DFT results

Calculations on Al4P3N [P-43m] with DFT-PBE (remark: doubtful: it includes the strain energy of another functional's geometry) yield a mixing energy relative to AlN and AlP in the F-43m structure of 175.5 meV per atom.
With SCAN, we obtain for the neutral As vacancy (next to 1 Al and 3 In) in ordered In0.2Ga0.4Al0.4As [Cm] (30-atom supercell, elemental reference states) (remark: doubtful: it includes the strain energy of another functional's geometry) a ΔEf of 2.35 eV.
With PET-OMAD-S+D3(BJ) (machine-learned potential), we obtain for a sheet of Ga2TeSe [P-3m1] (1 layer) a heat of formation of -0.26 eV per atom.
With DFT (LDA), we obtain for ScYLa2O6 [Cm] (remark: doubtful) a directionally averaged hole effective mass (harmonic mean) of 2.309 m_0.
With DFT-r2SCAN, we obtain for a neutral Ag vacancy (next to 10 Ag and 2 Li) in LiAg2 [P2/m] (24-atom cell, Li-rich) (remark: doubtful: it includes the strain energy of another functional's geometry) a ΔEf of 0.52 eV.
With DFT-PBE, we obtain for the (001) surface of rock-salt TaC [Fm-3m] (6.7 Å film) a work function Φ of 3.52 eV. In experiments on the (001) surface of TaC (Fm-3m), the work function is 4.3 eV ((001) face, experiment quoted from Aizawa).
Calculations on a slab model of the (100) surface of BiAs (bismuth arsenide) (t ≈ 11 Å, outermost As atoms replaced with Sb) with DFT-PBEsol (remark: doubtful) yield a density of states N(E) averaged over approximately EF ± 0.2 eV of 0.124 states/eV per atom.
Calculations on an ordered In0.25Al0.75As(010) slab [Cm] (t_film = 6.1 Å) with DFT-PBE yield an IP of 5.14 eV.
With PBE0@PBE, we obtain for neutral Al on the P site (site 1 of 3) in ordered AlP0.75As0.25 [Pm] (32-atom simulation cell) (remark: doubtful) a calculated maximum bandgap in the neighbourhood of the Fermi energy of 1.162 eV.
With DFT-PBE, we obtain for the neutral Cu vacancy in a sheet of CuBr2 (copper dibromide) (36-atom simulation cell) a thickness between the outermost atoms of 3.383 Å, a mean radial shift ⟨Δr⟩ of the defect's first neighbours (negative if inward) of 0.130 Å and a displacement d_max of the most displaced host atom of 0.566 Å.
With PW91, we obtain for a neutral S interstitial in 2H-MoS2 [P63/mmc] (24-atom cell) (remark: doubtful: the cells may differ in a second way, such as a distortion that only some of them made, so their differences needn't come from the stated change) a calculated maximum bandgap in the neighbourhood of the Fermi energy of 0.439 eV and a calculated E_LUMO − E_HOMO of 0.439 eV.
Calculations on the (001) surface of V4GaS8 [F-43m] (14.4 Å film) with DFT-r2SCAN (remark: doubtful: it includes the strain energy of another functional's geometry) yield a specific surface energy of 0.36 J/m^2.
Calculations on the (100) surface of In (indium metal) [I4/mmm] (t_film = 5.0 Å) with PET-MAD-S 1.6 (machine-learned potential) yield a specific surface energy of 0.48 J/m^2. Experimentally, In (I4/mmm) has a mean surface energy of 0.674 J/m² (high temperature, near melting point).
Calculations on In4Ga4As4BiSb3 [R3m] with HSEsol yield a calculated energy gap of 0.15 eV.
Calculations on a two-dimensional (2D) nanosheet of SnHf3S6Se2 with rev-vdW-DF2 (remark: doubtful: it includes the strain energy of another functional's geometry) yield an alloy formation energy referenced to the corresponding Sn2S3Se and Hf2S3Se sheets of 42.25 meV per atom.
With r²SCAN+rVV10, we obtain for ordered SnZr0.5Ti0.5O3 [R3m] a cell volume per atom of 13.4 Å³ per atom.
Calculations on a 2H-carborundum(11-20) slab (slab thickness 6.2 Å, H-passivated) with HSE06@PBE yield an IP of 5.90 eV.
With PET-OMat-S+D3(BJ) (machine-learned potential), we obtain for a neutral O self-interstitial in rutile tin(IV) oxide [P42/mnm] (24-atom host supercell, Sn-rich regime) a ΔEf of 4.94 eV.
With DFT (LDA), we obtain for C-site B in 312 MAX phase Ti3C2Ge (doped with 8.33% boron) a density of states N(E) averaged over approximately EF ± 0.4 eV of 0.299 states/eV per atom.
With PET-OMAD-S (machine-learned potential), we obtain for ordered Sn0.5Ge0.5S1.5Se0.5 [C2/m] an incompressibility of 44 GPa.
With DFT-PBEsol, we obtain for a Sc2OSSe(11-20) slab [P63mc] (t_film = 7.1 Å) a calculated minimum vertical band gap of 1.896 eV.
Calculations on P-site C in Al2NP [P3m1] (on 1 of 9 sublattice sites) with DFT-PBE yield a length of lattice vector a of 3.434 Å, a length of lattice vector c of 5.756 Å, an average distance from the dopant site to its 4 nearest neighbors of 1.954 Å and a ΔV_atom/V_atom of -3.625 %.
With DFT (LDA), we obtain for Sn2Cu3Ag3 [Pmm2] (ε_biaxial = -0.75%, strain plane (100) in the ordered-cell basis) a density of states N(E) averaged over approximately EF ± 0.4 eV of 0.257 states/eV per atom.
Calculations on Cu5PtCo [Cm] with EAM (force field) yield a wavenumber of the lowest-lying optical phonon at the Brillouin zone centre (negative if imaginary) of 73.37 cm^-1.